Computed values

- TlInCd2F4Cl2 [I4mm, #107], at a pressure of 1 GPa: DFT-r2SCAN lattice constant a 6.237 Å, lattice constant c 10.62 Å, density 5.554 g/cm³, mean distance to the nearest neighbour 2.398 Å, shortest distance from Cd to its first shell of neighbours 2.229 Å, longest distance from Cd to its first shell of neighbours 2.520 Å
- 2H-GaSb: DFT-PBEsol energy relative to the zinc blende structure 13.03 meV/atom
- Pd [Fm-3m, #225], uniaxial strain ε = +0.8% along [111]: optB88-vdW volume 15.3 Å³/atom [expt.: unstrained Pd (Fm-3m): volume = 14.71 Å³/atom (diffraction)]
- LaLuV2O8 [I-4m2, #119]: r2SCAN0 computed band gap 5.50 eV
- Co3CuAl2 [P4mm, #99]: DFT-HSE06 (remark: doubtful: it relaxed to a cell whose proportions differ from the given one's by over 8%) bulk modulus 120 GPa
- CoCrF6 [R-3, #148]: DFT-PBEsol (remark: not the ground state) volume 12.0 Å³/atom
- Sr2ScBiO6 [I4/m]: r2SCAN+D3(BJ) volume 13.7 Å³/atom
- RbC2N2Br [C2/m, #12]: DFT-PBEsol lattice constant a 7.916 Å, lattice constant b 4.628 Å, lattice constant c 9.565 Å, density 2.109 g/cm³, mean distance to the nearest neighbour 1.631 Å, β of the conventional cell 102.3 °
- AgCuTl2S4 [I-42m, #121], +3.6% (001) biaxial strain, out-of-plane dimension fixed: PET-MAD-S 1.6 (machine-learned potential) lowest optical phonon at the zone centre (negative if imaginary) 45.86 cm⁻¹
- CaLa2AuAl3Ge2 [Amm2]: AM05 density of states within about 0.2 eV of the Fermi level 0.440 states/eV per atom
- Sn2Ge3S2Te3 [Cm]: DFT-PBEsol lowest optical phonon at the zone centre (negative if imaginary) 34.75 cm⁻¹
- MgCdZn2S4 [I-42m, #121]: PET-OMAD-S+D3(BJ) (machine-learned potential) shear modulus (Hill average) 22.71 GPa, Young's modulus (Hill average) 61.56 GPa, elastic constant C11 86.47 GPa, elastic constant C12 61.90 GPa, elastic constant C13 62.11 GPa, elastic constant C33 93.80 GPa
- FeAl2 [Fddd]: DFT-r2SCAN lattice constant a 4.593 Å, lattice constant b 7.693 Å, lattice constant c 8.517 Å, density 4.848 g/cm³, mean distance to the nearest neighbour 2.489 Å, mean distance from Al to its 10 nearest neighbours 2.570 Å
- Pt2Cu2AsPS4 [Cm, #8], at a pressure of 12 GPa: HISS+SOC computed band gap 1.17 eV
- Na4H4TeS3 [Cm]: DFT-r2SCAN (remark: without LO-TO splitting) highest zone-center phonon 4309 cm-1
- Al5B2P2As5 [R3m, #160]: DFT-PBEsol hole mass (harmonic mean over directions) 0.290 m_e
- Sr2IrPtGe6 [Amm2, #38]: DFT-r2SCAN density 8.122 g/cm³, mean distance to the nearest neighbour 2.623 Å, lattice constant a 6.343 Å, lattice constant b 6.332 Å, lattice constant c 10.16 Å, mean distance from Ir to its 5 nearest neighbours 2.453 Å
- Au2Pd2SnSb [I4mm, #107]: DFT-PBEsol elastic constant C33 223.2 GPa, elastic constant C44 18.21 GPa, Poisson's ratio (Hill average) 0.402, longitudinal speed of sound in a polycrystal 3.584 km/s, transverse speed of sound in a polycrystal 1.449 km/s, elastic Debye temperature 183.9 K
- AgAlSe2 [P-4m2, #115], -1.5% equibiaxial strain in (001): PBEsol+D3(BJ) computed band gap 0.81 eV [expt.: unstrained AgAlSe2 (I-42d): band gap = 2.55 eV]
- YRhAu2 [I4/mmm]: r2SCAN+SOC (remark: doubtful: it includes the strain energy of another functional's geometry) formation energy -0.71 eV/atom
- Hf2Pd [I4/mmm]: DFT-PBEsol elastic constant C44 79.91 GPa, Poisson's ratio (Hill average) 0.319, longitudinal speed of sound in a polycrystal 4.118 km/s, transverse speed of sound in a polycrystal 2.123 km/s, elastic Debye temperature 266.6 K
- Si4C3Ge [Pmm2, #25], +2% (001) biaxial strain, out-of-plane dimension fixed: DFT-PBEsol (remark: without LO-TO splitting) highest zone-center phonon 760 cm-1
- hcp Ag [P6_3/mmc, #194], shear strain of +1.5% between the [11-20] and [0001] directions: SCC-DFTB (tight binding) density of states within about 0.2 eV of the Fermi level 0.344 states/eV per atom, mean Fermi velocity 11.42 10⁵ m/s, energy relative to the unstrained cell 0.024 meV/atom, shear stress 0.122 GPa
- YAu2Ge2 [I4/mmm, #139], at a pressure of 3 GPa: PET-OMat-S (machine-learned potential) (remark: without LO-TO splitting) highest zone-center phonon 289 cm-1
- Co4GaAlSn2 [Pmmm, #47]: BLYP magnetic moment 0.32 μB/atom
- Ga2AlBP4 [Amm2, #38], -4.5% strain along the [010] axis, no transverse cell relaxation: DFT-PBEsol (remark: doubtful) mean electronic relative permittivity 10.53, long-wavelength refractive index (mean over directions) 3.245
- Zn2SSe [P3m1, #156], uniaxial strain ε = +2.25% along [0001]: DFT-PBEsol volume 20.9 Å³/atom
- Mg3Zn2O5 [C2/m, #12]: MS0 electron effective mass 0.30 m_e
- Zr3S3SeTe2 [Cm, #8]: TASK computed band gap 0.86 eV
- Mg3NiO4 [Pm-3m, #221]: DFT-HSE06 computed band gap 5.09 eV
- HfSTe [C2/m, #12]: r2SCAN+rVV10 density of states within about 0.2 eV of the Fermi level 0.110 states/eV per atom
- Ti6O [P-31m, #162], uniaxial strain ε = +2% along [11-20]: CHGNet 0.3.0 (machine-learned potential) lowest optical phonon at the zone centre (negative if imaginary) -102.4 cm⁻¹